Our DFT code (PBEsol) run on Cu: the Cu(111) surface with 1 O and 1 Si added, structure f54505 finished: energy from the start = 0.87 eV
Our DFT code (r2SCAN) run on Mo(100)|CaO|MnO at +1% strain finished: work function = 3.13 eV, ordering energy = 22.1 meV, film's stress = -2.21 N/m, work of separation = 1.93 J/m²
Our DFT code (r2SCAN) run on Ga-doped Si (10^19.47 cm⁻³) grown at 900 °C (remark: an upper limit) finished: log10 of the compensating charge per cm³ = 12
DFT-r2SCAN run on B4AsP3 (211) [P-43m] (remark: may be polar) finished: surface energy = 2.27 J/m2
DFT-r2SCAN run on B33 HfNi (111) [Cmcm], nonmagnetic calculation finished: work function = 4.06 eV
r2SCAN+rVV10 run on LaAcTh10 [P3m1], nonmagnetic calculation finished: volume = 32.5 Å³/atom
DFT-r2SCAN run on tetragonal Na3SbS4 [P-42_1c] finished: volume = 23.3 Å³/atom; vs measured: volume = 23.39 Å³/atom (diffraction)
DFT-r2SCAN run on Eu2Cu4As5 [I4/mmm] finished: largest atomic moment = 6.67 μB, magnetisation = 0.00 T, size of the spin polarisation at Fermi level = 0.0 %, lead of parallel spins over the best other order = -22 meV per magnetic atom
DD-r2SCANH with spin-orbit coupling run on SrHf(BO3)2 [R-3] finished: excess of the least direct gap over the band gap by DD-r2SCANH = 0.09 eV
DFT-PBE run on CsThRe4P4 [P4/mmm] finished: density = 9.78 g/cm³, energy above competing phases = 105 meV/atom, cohesive energy = 5.70 eV/atom, states at Fermi level = 0.35 per eV per atom
DFT-r2SCAN run on Cs2WO4 [Pnma] finished: electron self-trapping energy = 1.05 eV, depth of the self-trapped electron's level = 2.68 eV, depth of the level of an electron self-trapped on W = 2.68 eV
r2SCAN+rVV10 run on CsPdSb [P4/nmm] finished: volume = 31.9 Å³/atom
DFT-r2SCAN run on cerussite (PbCO3) finished: density = 6.58 g/cm³, energy above competing phases = -75 meV/atom, cohesive energy = 5.28 eV/atom; vs measured: density = 6.6 g/cm³ (cerussite, average for mineral), cohesive energy = 2358.3 kJ/mol (298.15 K, atomisation enthalpy at 298 K)
VASP (PBEsol) run on Ti Σ7(21-30) grain boundary with Cu and Ni solutes finished: work of separation = 3.71 J/m², segregation energy = -0.653 eV per solute
DFT-PBE run on Ce2Ir5B2 (0001) [R-3m], same orientation, cut at a different position finished: surface energy = 2.10 J/m2
Our DFT code (r2SCAN) run on arsenic-doped CdTe with a dopant concentration of 10^17.3 cm⁻³, grown at 600 °C and anion share 0.1 finished: log10 of the holes per cm³ = 17.23, acceptor level = 0.0518 eV, log10 of the compensating charge per cm³ = 13.46, supersaturation = -0.673 eV
r2SCAN+rVV10 run on CuGeI3 [P2_1/m] finished: density = 5.41 g/cm³, cohesive energy = 2.75 eV/atom
DFT-HSE06 run on Zn2GaSe3Br [P1] finished: computed least direct gap = 2.75 eV
DFT-r2SCAN run on LaRh3B2 (10-11) [P6/mmm] finished: surface energy = 1.47 J/m2
r2SCAN+rVV10 run on Si2O3S [Ima2] finished: hole self-trapping energy = 0.77 eV, depth of the self-trapped hole's level = 1.67 eV
r2SCAN+rVV10 run on K6CuBiO2 [Cmmm] finished: volume = 27.7 Å³/atom
r2SCANh run on Sr2Mn2O5 [Pbam] finished: largest atomic moment = 3.13 μB, magnetisation = 0.00 T, lead of parallel spins over the best other order = -78 meV per magnetic atom; vs measured: ordered moment = 3.44 μB (for Mn, 20 K, neutron powder diffraction)
r2SCAN+rVV10 run on Li4Sc5Po6Te4 (001) [C2/m], same orientation, cut at a different position finished: surface energy = 0.60 J/m2
HSE06, with the vacuum from r2SCAN+rVV10 run on FeOCl-type ZrNBr (001) finished: ionisation energy by HSE06 = 7.14 eV, electron affinity by HSE06 at the most stable face = 4.26 eV